Simulation summary

* CdPSe3, nanosheet, in-plane εxx = εyy = +2%: WC calculated energy gap 1.2 eV
* Ge2STe (space group Pm), [001], [010] shear strain component = +1.5%: LDA calculated energy gap 0.0 eV
* Al3GaO6 (space group R-3), (0001)-plane biaxial strain: +1%: PBE calculated energy gap 4.5 eV [experimental value: Al3GaO6 (alloy, R-3c): band gap = 7.88 eV (film, XPS energy-loss onset)]
* AlAgLa2 (space group P4/mmm), 6 GPa: PBEsol calculated energy gap 0.0 eV
* InAlO3 (space group R32): HSE06 calculated energy gap 4.2 eV
* Ti3HfSi4 (space group Pm), (001)-plane biaxial strain: -1%: optB86b-vdW calculated energy gap 0.0 eV
* GaCoNa2O4 (space group C2/m), uniaxial strain ε = +1.6% along [010]: HSE03 calculated energy gap 4.0 eV
* AlInN2 (space group P3m1): GW (G₀W₀@PBE) calculated energy gap 1.5 eV [experimental value: Al0.5In0.5N (alloy, wurtzite, P63mc): optical gap = 2.56 eV (film, sputtered on sapphire, degenerate n-type 10^20-10^21 cm-3, Burstein-Moss shifted)]
* LiCl (lithium chloride) (space group Fm-3m), at the lattice parameters of LiBr: PBE0@PBE calculated energy gap 7.5 eV [experimental value: unstrained LiCl (NaCl structure, Fm-3m): band gap = 9.5 eV (approximate value)]
* Ag (silver), uniaxial strain ε = +2% along [001]: SCC-DFTB (tight binding) calculated energy gap 0.0 eV [experimental value: unstrained Ag (Fm-3m): band gap = 0 eV (a metal, no gap)]
* ZnCd2SSe2 (space group Cm): r2SCAN calculated energy gap 1.3 eV
* SnTiSr2O6 (space group P4/mmm): HSE06 calculated energy gap 4.5 eV
* Cu3TaAs2I2 (space group Cmm2): HSE06 calculated energy gap 1.1 eV
* NbTaK2O6 (space group R3m), 4 GPa: r2SCAN+rVV10 calculated energy gap 2.4 eV [experimental value: KTa0.5Nb0.5O3 (alloy) at ambient pressure: band gap = 3.6 eV]
* AgLi2HF2 (space group P-3m1), (0001) biaxial strain, ε∥ = +3%, ε⊥ = 0: PBEsol calculated energy gap 0.0 eV
* AlInPAs (space group Pmm2): GW (G₀W₀@PBEsol) calculated energy gap 1.7 eV
* Sn2NiPtHf2 (space group R3m): GW (G₀W₀@PBEsol) calculated energy gap 0.9 eV
* alpha-aluminum phosphate: PBE0@PBE calculated energy gap 8.4 eV [experimental value: AlPO4 (phase not stated): optical gap = 8.1 eV]
* cubic strontium stannate: r2SCAN calculated energy gap 2.1 eV [experimental value: SrSnO3 (Pnma): band gap = 3.88 eV (powder, optical absorption edge)]
* NaCl-type yttrium monosulfide: TPSS calculated energy gap 0.0 eV [experimental value: band gap = 0 eV (a metal, no gap)]
* Zr4HfO10 (space group I4/m), (001)-plane biaxial strain: +1.5%: PBEsol calculated energy gap 3.1 eV
* cubic ceria: SCAN calculated energy gap 2.2 eV [experimental value: band gap = 3.2 eV (approximate value)]
* Pd5Ca (space group P6/mmm), (0001) biaxial strain, ε∥ = +1.6%, ε⊥ = 0: PBE calculated energy gap 0.0 eV
* ZrGa2BaO6 (space group R32): PBE0@PBE calculated energy gap 5.2 eV
* C5Si (space group P3m1), (0001)-plane biaxial strain: -1.5%: PBE0 calculated energy gap 2.4 eV
* HfZrO4 (space group Cmmm), +3% uniaxial strain along [001]: GW (G₀W₀@PBEsol) calculated energy gap 5.2 eV
* rock-salt lead selenide, uniaxial strain ε = +1% along [110]: GW (G₀W₀@PBEsol) calculated energy gap 0.6 eV [experimental value: unstrained PbSe (Fm-3m): band gap = 0.27 eV (powder, diffuse reflectance)]
* Al2GaScN4 (space group P-42m): r2SCAN calculated energy gap 3.5 eV
* Pb4SSeTe2 (space group Pmm2): HSE06 calculated energy gap 0.9 eV
* RuZrN2 (space group R-3m), uniaxial strain ε = +3% along [11-20]: PBEsol calculated energy gap 0.3 eV
* Li3NaH4 (space group Pmmm), (100)-plane biaxial strain: -0.75%: mBJ calculated energy gap 5.7 eV
* B1 strontium oxide: GW (G₀W₀@PBEsol) calculated energy gap 5.0 eV [experimental value: band gap = 5.7 eV]